Calculated properties

r2SCAN+D3(BJ) predicts that Zr2SSe2Te in Cm, no. 8 (-1% strain applied along the [010] axis) (remark: without LO-TO splitting) has a highest zone-center phonon frequency of 303 cm-1.

HISS gives Mg4Mn4Si3Ge in I4mm (+0.5% uniaxial strain along [110]) (remark: not the ground state; doubtful) an energy relative to the unstrained cell of 0.124 meV/atom and a uniaxial stress, positive in tension of 0.531 GPa.

HSE06 hybrid DFT gives LaScAl2 in Fm-3m, no. 225 a density of states within about 0.2 eV of the Fermi level of 0.320 states/eV per atom and a mean Fermi velocity of 5.527 10⁵ m/s.

HSE06 hybrid DFT gives strontium digallide (SrGa2) in P6/mmm, no. 191 (cell parameters taken from LaGa2) a density of states within about 0.2 eV of the Fermi level of 0.416 states/eV per atom and a mean Fermi velocity of 5.580 10⁵ m/s.

r2SCAN meta-GGA predicts that ScAlSi2O7 in C2, no. 5 has a formation energy of -3.27 eV/atom.

MACE-MPA-0 (machine-learned potential) predicts that HfNbSiN in R3m, no. 160 has a formation energy of -0.92 eV/atom.

HISS gives ZnIn3AsS4 in P1, no. 1 a transverse speed of sound in a polycrystal of 2.202 km/s and an elastic Debye temperature of 246.7 K.

SevenNet-l3i5 (machine-learned potential) gives Mg2Zn2S3Te in R3m, no. 160 an elastic constant C44 of 11.44 GPa, a Poisson's ratio (Hill average) of 0.359, a longitudinal speed of sound in a polycrystal of 4.541 km/s, a transverse speed of sound in a polycrystal of 2.132 km/s and an elastic Debye temperature of 247.8 K.

optB86b-vdW predicts that Pt4AlGa3Ge4 in P-43m has a density of states within about 0.4 eV of the Fermi level of 0.315 states/eV per atom.

PET-OMat-S+D3(BJ) (machine-learned potential) predicts that LaSi2NbO8 in I-4 has a lowest optical phonon at the zone centre (negative if imaginary) of 103.1 cm⁻¹, a mean lattice thermal conductivity at 300 K of 3.349 W/(m K), a lattice thermal conductivity across the c axis at 300 K of 4.060 W/(m K), a lattice thermal conductivity along the c axis at 300 K of 1.926 W/(m K) and a mean lattice thermal conductivity at 300 K with a single isotope of each element of 3.351 W/(m K).

GW (G0W0@r2SCAN) predicts that KBiTe2 in R3m, no. 160 (pressurized to 3 GPa) has a calculated smallest direct gap of 2.231 eV.

optB86b-vdW predicts that Ni3Ag2AuIn6 in R-3, no. 148 has a calculated band gap of 0.00 eV.

In experiments on Na3PS4 (P-421c), the highest zone-centre phonon is 570 cm⁻¹ (powder, 100 K, Raman). DFT (PBEsol) predicts that sodium thiophosphate (Na3PS4) in Pmn21, no. 31 (remark: without LO-TO splitting) has a highest zone-center phonon frequency of 555 cm-1.

r2SCAN meta-GGA predicts that Sr2MgMoO6 in Fm-3m has a density of 5.280 g/cm³, a mean distance to the nearest neighbour of 2.099 Å, a lattice constant a of 7.897 Å and a mean distance from Sr to its 12 nearest neighbours of 2.793 Å.

SevenNet-0 (machine-learned potential) predicts that LiCu2AsS4 in I-42m has a bulk modulus of 48 GPa.

HSE06 hybrid DFT gives Tl2HSCl in P4mm, no. 99 a volume of 26.7 Å³/atom.

DFT-LDA predicts that calcium nitride bromide (Ca2NBr) in R3m, no. 160 has a calculated smallest direct gap of 2.424 eV.

SevenNet-l3i5 (machine-learned potential) gives MgHfPtZn in F-43m a lowest optical phonon at the zone centre (negative if imaginary) of 49.72 cm⁻¹.

DFT (PBEsol) predicts that Ca2RuGaN in P4/mmm, no. 123 has a formation energy of -0.54 eV/atom.

DFT (PBEsol) gives Cs4GaI5 in I4, no. 79 an elastic constant C33 of 22.21 GPa, an elastic constant C44 of 2.12 GPa, a Poisson's ratio (Hill average) of 0.305, a longitudinal speed of sound in a polycrystal of 2.007 km/s, a transverse speed of sound in a polycrystal of 1.062 km/s and an elastic Debye temperature of 95.08 K.

HSE06 hybrid DFT predicts that ordered Ti0.75Zr0.25Ru in Pmmm, no. 47 has a calculated band gap of 0.00 eV.

r2SCAN meta-GGA predicts that SrGeCl6 in Fm-3m, no. 225 has a static dielectric constant of 8.0.

DFT (PBEsol) predicts that kesterite Ag2ZnSiS4 (+1.6% strain applied along the [110] axis) has an energy relative to the unstrained cell of 1.070 meV/atom and a uniaxial stress, positive in tension of 1.062 GPa.

DFT (PBEsol) predicts that HgSnF6 in R-3 (remark: without LO-TO splitting) has a highest zone-center phonon frequency of 567 cm-1.